| Crystal | Space group | System | expt. | Functional | Remark | Result |
|---|---|---|---|---|---|---|
| Al3Se2S | P3m1 | at 3 GPa | - | r²SCAN+D3(BJ) | - | shear modulus (Hill average) 29.22 GPa; Young's modulus (Hill average) 74.46 GPa; elastic constant C11 125.1 GPa; elastic constant C12 40.08 GPa; elastic constant C13 25.84 GPa |
| Mo2SSe3 | P3m1 | - | - | r²SCAN+D3(BJ) | - | shear modulus (Hill average) 38.05 GPa; Young's modulus (Hill average) 92.58 GPa; elastic constant C11 197.9 GPa; elastic constant C12 49.03 GPa; elastic constant C13 11.70 GPa |
| TaPt3 | Pmmn | - | - | PET-OMat-S (machine-learned potential) | - | shear modulus (Hill average) 97.61 GPa; Young's modulus (Hill average) 259.9 GPa; Poisson's ratio (Hill average) 0.331; longitudinal speed of sound in a polycrystal 4.392 km/s; transverse speed of sound in a polycrystal 2.207 km/s; elastic Debye temperature 293.2 K |
| YCu | Cmcm, No. 63 | on the lattice of YAu | unstrained YCu (Pm-3m): Poisson's ratio 0.3 (from measured elastic constants); unstrained YCu (Pnma): Debye temperature 260 K (calorimetric, calorimetry 2-80 K) | PET-OMat-S (machine-learned potential) | - | shear modulus (Hill average) 13.44 GPa; Young's modulus (Hill average) 36.34 GPa; Poisson's ratio (Hill average) 0.352; longitudinal speed of sound in a polycrystal 3.344 km/s; transverse speed of sound in a polycrystal 1.597 km/s; elastic Debye temperature 185.3 K |
| MnFe8Pt3 | P2/m, No. 10 | - | - | PET-OMat-S (machine-learned potential) | not the ground state | shear modulus (Hill average) 51.25 GPa; Young's modulus (Hill average) 134.9 GPa; Poisson's ratio (Hill average) 0.316; longitudinal speed of sound in a polycrystal 4.064 km/s; transverse speed of sound in a polycrystal 2.108 km/s; elastic Debye temperature 298.4 K |
| Cd2Zn4S3Se3 | P3m1 | - | - | Stillinger-Weber (force field) | - | shear modulus (Hill average) 34.69 GPa; Young's modulus (Hill average) 89.69 GPa; elastic constant C11 115.5 GPa; elastic constant C12 50.74 GPa; elastic constant C13 46.35 GPa; elastic constant C33 131.9 GPa |
| Cd5Zn2STe6 | Cm, No. 8 | - | - | PET-OMat-S+D3(BJ) (machine-learned potential) | - | shear modulus (Hill average) 15.14 GPa; Young's modulus (Hill average) 40.72 GPa; Poisson's ratio (Hill average) 0.345; longitudinal speed of sound in a polycrystal 3.360 km/s; transverse speed of sound in a polycrystal 1.634 km/s; elastic Debye temperature 173.7 K |
| TaB | Fm-3m, No. 225 | - | - | PET-OMAD-S (machine-learned potential) | - | shear modulus (Hill average) 172.1 GPa; Young's modulus (Hill average) 417.4 GPa; elastic constant C11 553.0 GPa; elastic constant C12 86.52 GPa; elastic constant C44 140.2 GPa; Poisson's ratio (Hill average) 0.213 |